Calculated properties

CsLiCoF4 in P4/mmm, at 4.5 GPa
functional: HSE03
theoretical VBM–CBM gap: 0.00 eV

RbCuCrN2 in P-4m2
functional: r2SCAN
theoretical VBM–CBM gap: 0.00 eV

CaMgF4 in Cmmm, +3.6% uniaxial strain along [100], other dimensions held
functional: TPSS
theoretical VBM–CBM gap: 7.02 eV

MoO3, freestanding sheet, -2% in-plane biaxial strain
functional: HSE06@PBE
theoretical VBM–CBM gap: 3.15 eV

CdB2ZrO6 in R-3, +2% equibiaxial strain in (0001)
functional: HSE06@PBE
theoretical VBM–CBM gap: 5.25 eV

CuWS4 in P-1
functional: HSE06
theoretical VBM–CBM gap: 0.00 eV

SnSi7C8 in P3m1, +3% [11-20] uniaxial strain
functional: HSE06@PBE
theoretical VBM–CBM gap: 1.25 eV

HfTi3O8 in Cmmm
functional: HSE06
theoretical VBM–CBM gap: 3.46 eV

InS, freestanding sheet, in-plane uniaxial ε = +3.2%, ⊥ shortest lattice translation
functional: HSE06+D3(BJ)-ATM
theoretical VBM–CBM gap: 2.60 eV

PdAg3Sn4 in P2/m
functional: PBEsol
theoretical VBM–CBM gap: 0.00 eV

SnPbGe2Se4 in Pm, +2.25% biaxial strain in the (001) plane
functional: GW (G0W0 from PBE)
theoretical VBM–CBM gap: 1.00 eV

B2 ScAl in Pm-3m, -0.5% biaxial strain in the (001) plane
functional: optB88-vdW
theoretical VBM–CBM gap: 0.00 eV

PtNiSi in F-43m
functional: rSCAN
theoretical VBM–CBM gap: 0.00 eV
lab value: PtNiSi (P-62m): band gap = 0 eV (metallic, no gap)

Rb3Na2Br5 in I4/mmm
functional: PBEsol
theoretical VBM–CBM gap: 3.70 eV

Li2GeWO6 in R-3
functional: GW (G0W0 from PBEsol)
theoretical VBM–CBM gap: 4.08 eV

wurtzite ZnSe, +3% equibiaxial strain in (0001)
functional: PBE0@PBE
theoretical VBM–CBM gap: 2.67 eV
lab value: unstrained ZnSe (wurtzite, P63mc): band gap = 2.8 eV